Calculated properties

According to TPSS, iron sulfide (Fe2S3) (R-3c, rhombohedral) (remark: doubtful: it includes the strain energy of another functional's geometry) has a formation energy of -0.4 eV/atom.
At the BEEF-vdW level, CdTl4P4Se (R3m, rhombohedral) shows a formation energy of 0.1 eV/atom.
At the r2SCAN level, Co2NiAl intermetallic (P4/mmm, tetragonal) (remark: doubtful: it includes the strain energy of another functional's geometry) shows a formation energy of -0.2 eV/atom.
According to r2SCAN, manganese gold fluoride (MnAuF6) (R-3, rhombohedral) (remark: doubtful: it includes the strain energy of another functional's geometry) has a formation energy of -1.9 eV/atom.
According to rVV10, InNbCN (P-6m2, hexagonal) (remark: doubtful: it includes the strain energy of another functional's geometry) has a formation energy of 0.2 eV/atom.
At the LDA level, ZrGeO4 (R-3m) shows a formation energy of -2.7 eV/atom.
At the r²SCAN+rVV10 level, TaNb3C2N2 (P3m1, trigonal) shows a formation energy of -0.9 eV/atom.
According to PET-OMat-S (machine-learned potential), LiNbCoAl intermetallic (F-43m, cubic) has a formation energy of -0.3 eV/atom.
According to MACE-MPA-0 (machine-learned potential), hafnium palladium nitride (Hf2PdN) (Cmcm, orthorhombic) has a formation energy of -1.2 eV/atom.
At the LDA level, ScCo5 intermetallic (P6/mmm, hexagonal) (remark: doubtful: it includes the strain energy of another functional's geometry) shows a formation energy of -0.1 eV/atom.
According to PBEsol, Li2Al intermetallic (Cmcm, orthorhombic) has a formation energy of -0.1 eV/atom.
At the HSE06 level, barium hafnium lead oxide (BaHfPb2O6) (F-43m, cubic) shows a formation energy of -2.2 eV/atom.
At the LDA level, BaSrTe2O8 (P-3m1, trigonal) shows a formation energy of -1.9 eV/atom.
According to SCAN+rVV10, LaScRh2Te2 (P-4m2) has a formation energy of -1.2 eV/atom.
At the r²SCAN+rVV10 level, cobalt nickel silicide (Co3Ni2Si5) (P4/mmm, tetragonal) shows a formation energy of -0.3 eV/atom.
According to PBEsol, lead bismuth indium sulfide (Pb2BiInS5) (Cmc2_1, orthorhombic) has a formation energy of -0.5 eV/atom.
According to PBEsol, UGa3 intermetallic (Pm-3m, cubic) has a formation energy of -0.2 eV/atom. Experimentally, it has a formation enthalpy of -153 kJ/mol (298.15 K, liquid gallium solution calorimetry).
At the mBEEF level, Y2Ni2Al intermetallic (Immm, orthorhombic) (remark: doubtful: it includes the strain energy of another functional's geometry) shows a formation energy of -0.6 eV/atom.
At the PET-OMat-S (machine-learned potential) level, calcium zinc bismuth antimonide (CaZnBiSb) (I4/mmm, tetragonal) shows a formation energy of -0.4 eV/atom.
According to r2SCAN, lead tin cadmium telluride (Pb3Sn2CdTe6) (C2/m, monoclinic) has a formation energy of -0.4 eV/atom.
According to r2SCAN, Fe3MnNi12 intermetallic (P4/mmm, tetragonal) has a formation energy of -0.2 eV/atom.
According to MACE-MPA-0 (machine-learned potential), RhNi3 (Pmmn) has a formation energy of 0.0 eV/atom.
At the PBEsol level, Hf2CoCu3Al2 intermetallic (P3m1, trigonal) shows a formation energy of -0.4 eV/atom.
At the r2SCAN level, TiCoGa2 (Cmcm) shows a formation energy of -0.4 eV/atom.
At the HSE06 level, RuAsP (P2/m, monoclinic) shows a formation energy of -0.7 eV/atom.
At the r2SCAN level, GaAl4PSb4 (R3m) shows a formation energy of -0.3 eV/atom.
According to rVV10, Bi2Sb2Te3 (R-3m, rhombohedral) has a formation energy of -0.1 eV/atom.
At the r2SCAN level, Ga6N2P3As (Cm, monoclinic) shows a formation energy of -0.4 eV/atom.
According to TM, Sn2VSSe5 (P3m1, trigonal) (remark: doubtful: it includes the strain energy of another functional's geometry) has a formation energy of -0.5 eV/atom.
According to r2SCAN, KBe2BO3F2 (R32) (started as C2) has a formation energy of -3.1 eV/atom.
According to PET-OMat-S (machine-learned potential), Ta3Pd (Cmmm) has a formation energy of -0.2 eV/atom.
According to PBEsol, AgIn intermetallic (R-3m, rhombohedral) has a formation energy of 0.0 eV/atom.